1. tetragonal CoPdNi (I4mm, No. 107): DFT-PBE magnetic moment 0.92 μB per atom
2. WMoTe4, sheet, -1% biaxial strain in its plane: DFT-PBEsol hole mass (harmonic mean over directions) 0.568 m_e, energy relative to the unstrained cell 2.640 meV/atom, mean in-plane stress, positive in tension -1.168 N/m
3. monoclinic ordered Mg₀.₃₇₅Cd₀.₁₂₅Zn₀.₅O (Pm, No. 6), under an applied pressure of 3 GPa: DFT-PBE calculated smallest direct gap 1.457 eV
4. Cd2Zn2S3Se (P3m1), +3.6% uniaxial strain along [1-100], other dimensions held: DFT-r2SCAN calculated band gap 1.14 eV
5. NbRuSi (F-43m): r2SCAN+rVV10 volume 16.9 Å³ per atom
6. rhombohedral BiMnO₃ (R3m, No. 160): DFT-PBE density of states within about 0.2 eV of the Fermi level 0.133 states/eV per atom, spin polarisation near the Fermi level 99.99 %, largest spin moment on one atom 3.681 μB; vs experiment: BiMnO3 (monoclinic perovskite, C2): ordered moment = 3.2 μB (for Mn, 20 K, neutron powder diffraction)
7. tetragonal Pt₂Cu₃ (I4/mmm, No. 139): DFT-PBE volume 13.4 Å³ per atom
8. trigonal PbSiCSn (P3m1, No. 156), under an applied pressure of 2 GPa: rev-vdW-DF2 change in volume -2.681 %
9. Heusler TiAlRu2 (Fm-3m): DFT-r2SCAN volume 13.9 Å³ per atom
10. SrCuHfO4 (I4mm), at 2.5 GPa: PET-OMat-S (machine-learned potential) volume 12.4 Å³ per atom
11. Ni2Cu9In9 (P2/m): DFT-PBE lattice constant a 7.310 Å, lattice constant b 4.361 Å, lattice constant c 10.66 Å, β of the conventional cell 90.50 °
12. orthorhombic Na₂Bi₂SO₃ (Imm2, No. 44), under an applied pressure of 4 GPa: DFT-PBE lattice constant a 4.649 Å, lattice constant b 4.732 Å, lattice constant c 13.78 Å, density 5.958 g/cm³, mean distance to the nearest neighbour 2.347 Å, longest distance from Bi to its first shell of neighbours 2.371 Å
13. MnFePt3Ni3 (P4mm): SevenNet-l3i5 (machine-learned potential) lowest optical phonon at the zone centre (negative if imaginary) 67.16 cm⁻¹
14. orthorhombic BaPbZr₂O₆ (Pmm2, No. 25): MACE-MPA-0 (machine-learned potential) shear modulus (Hill average) 64.74 GPa, Young's modulus (Hill average) 167.8 GPa
15. monoclinic RuNiSi₂ (P2₁, No. 4), -3.6% isotropic strain within the (001) plane: mBJ calculated band gap 0.00 eV
16. Cs4TiSe4 (P-43m): PET-OMAD-S (machine-learned potential) formation energy -1.21 eV per atom
17. hexagonal SiO₂ (P6₂22, No. 180), +1.2% isotropic strain within the (0001) plane: non-SCC DFTB (tight binding) volume 13.1 Å³ per atom; vs experiment: unstrained SiO2 (P6222): volume = 13.23 Å³/atom (diffraction)
18. trigonal ZnCd₂Se₂Te (P3m1, No. 156): DFT-PBE elastic constant C13 28.54 GPa, elastic constant C33 77.15 GPa, elastic constant C44 14.64 GPa, Poisson's ratio (Hill average) 0.329, longitudinal speed of sound in a polycrystal 3.542 km/s, transverse speed of sound in a polycrystal 1.788 km/s
19. hexagonal CdS (P6₃mc, No. 186), in the CdSe lattice: DFT-PBE shear modulus (Hill average) 17.98 GPa, Young's modulus (Hill average) 44.18 GPa, elastic constant C11 52.90 GPa, elastic constant C12 16.91 GPa, elastic constant C13 12.24 GPa; vs experiment: unstrained CdS (P63mc): Young's modulus = 45 GPa, C11 = 85.6 GPa, C12 = 53.2 GPa, C13 = 47.3 GPa; unstrained CdS (hexagonal, P63mc): shear modulus = 15 GPa (293 K, polycrystal average from single-crystal data)
20. cubic LiMg₂Pt (Fm-3m, No. 225): DFT (LDA) (remark: without LO-TO splitting) highest zone-center phonon 372 cm⁻¹
21. cubic PtMg₂ (Fm-3m, No. 225): revPBE lowest optical phonon at the zone centre (negative if imaginary) 187.4 cm⁻¹
22. alpha-VSO₅, magnetic ordering: ferromagnetic: DFT-PBEsol calculated band gap 0.56 eV
23. trigonal Pb₂Cr₂Te₅ (P-3m1, No. 164): r2SCAN+rVV10 magnetic moment 0.69 μB per atom
24. SnPb3S4 (Cmmm): DFT (LDA) volume 25.0 Å³ per atom